DFT results

## InGa3Sb4 (R3m, rhombohedral)
DFT (r2SCAN) results
remark: doubtful: the gap is so narrow that the bands may be crossed or inverted
calculated smallest direct gap: 0.015 eV
measured: Ga0.75In0.25Sb (alloy, F-43m): band gap = 0.5 eV (polycrystal, 300 K, electrical and optical)

## Na6SbBi (P-6m2, hexagonal)
PBE0 results
calculated smallest direct gap: 1.213 eV

## Cd4SSeTe2 (P3m1)
DFT (PBE) results
remark: doubtful: the gap is so narrow that the bands may be crossed or inverted
calculated smallest direct gap: 0.050 eV

## ScCu2GaO4 (P-3m1, trigonal)
GW (G0W0 from PBE) results
calculated smallest direct gap: 3.075 eV

## SrPbCl4 (P4/nmm, tetragonal)
HSE06@PBE results
calculated smallest direct gap: 4.567 eV

## Sc2ZnSiO6 (P21/c)
HSEsol results
calculated smallest direct gap: 6.280 eV

## CdZnSSe (P3m1, trigonal), +0.75% (0001) biaxial strain
HSE06@PBE results
calculated smallest direct gap: 1.671 eV
measured: Cd0.5Zn0.5S0.5Se0.5 (wurtzite, P63mc): band gap = 2.43 eV (film, 300 K, optical transmission)

## ZnTe (F-43m), +0.8% biaxial strain in the (001) plane
PBE0@PBE results
calculated smallest direct gap: 2.823 eV
measured: unstrained ZnTe (F-43m): band gap = 2.26 eV

## ZrPb3S8, nanosheet
hybrid DFT (HSE06) results
calculated smallest direct gap: 1.102 eV

## Sr2SO5 (C2/m, monoclinic)
HSE06@PBE results
calculated smallest direct gap: 4.750 eV

## zirconium carbide (ZrC) (P63mc, hexagonal), initial symmetry P63mc, configuration 2
DFT (PBEsol) results
calculated smallest direct gap: 0.660 eV

## GeBi2Sb2I2 (R-3m, rhombohedral), (0001) plane strained biaxially by -2.4%, remaining dimensions unchanged
r2SCAN+rVV10 results
remark: doubtful: the gap is so narrow that the bands may be crossed or inverted
calculated smallest direct gap: 0.102 eV

## CaHgSnSe3 (P-6, hexagonal), at the lattice parameters of CaHgGeSe3
hybrid DFT (HSE06) results
calculated smallest direct gap: 1.395 eV

## GeSi2 (P3m1, trigonal)
PBE0 results
calculated smallest direct gap: 2.473 eV

## Hf3Si3N8 (R3, rhombohedral), shear strain of +1.12% between the [0001] and [1-100] directions
revPBE results
remark: doubtful: the k-points may have missed a band edge, or a crossing of bands
calculated smallest direct gap: 2.831 eV

## MgZn4O5 (R3m), +4.5% biaxial strain in the (0001) plane, other dimensions held
DFT (PBE) results
calculated smallest direct gap: 0.785 eV
measured: Zn0.8Mg0.2O (alloy, Fm-3m): smallest direct gap = 4.73 eV (film, abstract says band gap)

## Ba2LaSbO6 (R-3, rhombohedral)
HSE06@PBE results
calculated smallest direct gap: 6.041 eV

## MgSc2HfO6 (P-3m1, trigonal), at the lattice parameters of MgAl2HfO6
HSE03 results
calculated smallest direct gap: 4.764 eV

## ZrWO5 (I4mm, tetragonal), at 2.5 GPa
DFT (PBE) results
calculated smallest direct gap: 1.373 eV

## SnSSe, nanosheet
HSE06@PBE results
calculated smallest direct gap: 1.551 eV

## NaNbSe2 (P63/mmc), +2.4% biaxial strain in the (0001) plane
DFT (r2SCAN) results
calculated smallest direct gap: 1.164 eV

## W2SSe3 (C2/m), +4.5% shear strain between [010] and [100]
r2SCAN+D3(BJ) results
calculated smallest direct gap: 1.512 eV

## smithsonite (zinc carbonate) (R-3c, rhombohedral), +0.75% (0001) biaxial strain
DFT (PBEsol) results
calculated smallest direct gap: 4.543 eV

## GaAlSb2 (P3m1, trigonal)
PBE+D3 results
calculated smallest direct gap: 0.333 eV

## CdBrI (P-4m2, tetragonal)
PBE+D3(BJ) results
calculated smallest direct gap: 1.846 eV

## AlGaN2 (P3m1, trigonal), -1.5% [1-100] uniaxial strain, lateral dimensions fixed
DFT (PBE) results
calculated smallest direct gap: 2.714 eV

## LaScHf2O7 (C2, monoclinic)
DFT (PBE) results
calculated smallest direct gap: 4.586 eV

## B1 silver bromide, at 1 GPa
PBE0 results
calculated smallest direct gap: 4.354 eV
measured: AgBr (phase not stated) at ambient pressure: smallest direct gap = 4.44 eV (4.2 K, exciton peak plus binding energy, optical absorption)

## thortveitite-type cadmium pyrovanadate, -3.6% (001) biaxial strain
hybrid DFT (HSE06) results
calculated smallest direct gap: 3.903 eV

## HP3-silicon disulfide
HSE06@PBE results
calculated smallest direct gap: 4.085 eV

## Cd2SeTe (P3m1, trigonal)
HSEsol results
calculated smallest direct gap: 0.975 eV

## zincblende aluminum arsenide, +1.5% [111] uniaxial strain, lateral dimensions fixed
DFT (PBE) results
calculated smallest direct gap: 1.593 eV
measured: unstrained AlAs (cubic, F-43m): smallest direct gap = 2.95 eV